[HSE06] Ag2ZnCl4 (space group I-4), Au substituting for Zn, 1 in 5: calculated widest band gap in the vicinity of the Fermi level = 2.592 eV, calculated E_LUMO − E_HOMO = 0.831 eV, total magnetic moment per cell = 1 Bohr magnetons, maximum local spin moment = 0.329 Bohr magnetons
[r2SCAN] stannite Ag2CdSnSe4, Cl_Se, site fraction 1/20: calculated widest band gap in the vicinity of the Fermi level = 0.319 eV, calculated E_LUMO − E_HOMO = 0.000 eV
[DD-r2SCANH] barium diazide (space group P2_1/m): calculated widest band gap in the vicinity of the Fermi level = 6.756 eV, calculated E_LUMO − E_HOMO = 6.756 eV
[HSE06] Cs8SeCl5Br2 (space group C2/m), close pair: calculated widest band gap in the vicinity of the Fermi level = 2.446 eV, calculated E_LUMO − E_HOMO = 1.384 eV, total magnetic moment per cell = 2 Bohr magnetons, maximum local spin moment = 0.878 Bohr magnetons, defect–defect interaction energy (negative if attractive) = -0.037 eV
[HSE06] ordered In0.5Ga0.25Al0.25As (space group P-4m2), Te_As (next to 2 Ga and 2 In), site fraction 1/16: calculated widest band gap in the vicinity of the Fermi level = 0.863 eV, calculated E_LUMO − E_HOMO = 0.000 eV
[RS-DDH] KP2BiSe6 (space group P2_1), Sn_Bi, site fraction 1/4: calculated widest band gap in the vicinity of the Fermi level = 1.754 eV, calculated E_LUMO − E_HOMO = 0.932 eV, total magnetic moment per cell = 1 Bohr magnetons, maximum local spin moment = 0.155 Bohr magnetons
[r2SCAN+D3(BJ)-ATM] In2Ga2Al3N7 (space group Cm), Mg_Al (site 3 of 3), site fraction 1/6 (remark: doubtful: the moment doesn't fit the electron count, so bands are partly filled on this k-mesh): calculated widest band gap in the vicinity of the Fermi level = 1.850 eV, calculated E_LUMO − E_HOMO = 0.000 eV
[TASK] AgTlSn2Cl6 (space group P1): calculated widest band gap in the vicinity of the Fermi level = 3.904 eV, calculated E_LUMO − E_HOMO = 3.904 eV
[r2SCAN] Ag3PS4 (space group Pmn21), Ir substituting for P, 1 in 4: calculated widest band gap in the vicinity of the Fermi level = 0.677 eV, calculated E_LUMO − E_HOMO = 0.677 eV [observed: undoped Ag3PS4 (Pmn21): optical gap = 2.43 eV (at room temperature, by diffuse reflectance)]
[HSE06] aluminum(III) oxide (space group Cm), neutral V_O (2-fold site), 30 atoms per supercell: calculated widest band gap in the vicinity of the Fermi level = 4.908 eV, calculated E_LUMO − E_HOMO = 4.908 eV [observed: undoped Al2O3 (α (sapphire), R-3c): band gap = 8.8 eV]
[PBE0] zircon-type ScVO4 (space group I41/amd): calculated widest band gap in the vicinity of the Fermi level = 5.015 eV, calculated E_LUMO − E_HOMO = 5.015 eV [observed: optical gap = 3.49 eV (77 K, lowest band of the luminescence excitation spectrum)]
[r2SCAN] anticotunnite Li2O, Rb substituting for Li (3-fold site), 1 in 32: calculated widest band gap in the vicinity of the Fermi level = 5.505 eV, calculated E_LUMO − E_HOMO = 5.505 eV [observed: undoped Li2O (Fm-3m): optical gap = 6.6 eV (optical absorption)]
[HSE06] RbCuO (space group I4/mmm), Ra_Rb, site fraction 1/12: calculated widest band gap in the vicinity of the Fermi level = 2.486 eV, calculated E_LUMO − E_HOMO = 0.000 eV
[HSE06] silver potassium carbonate (space group Pcca), neutral V_C, 24 atoms per supercell (remark: doubtful): calculated widest band gap in the vicinity of the Fermi level = 1.343 eV
[r2SCAN] ordered Ga0.375Al0.625P0.75As0.25 (space group Pm), neutral V_P (site 1 of 6), 32 atoms per supercell: calculated widest band gap in the vicinity of the Fermi level = 0.737 eV, calculated E_LUMO − E_HOMO = 0.000 eV
[HLE16] 3R-indium(II) selenide: calculated widest band gap in the vicinity of the Fermi level = 1.146 eV, calculated E_LUMO − E_HOMO = 1.146 eV [observed: band gap = 1.32 eV (rhombohedral, indirect)]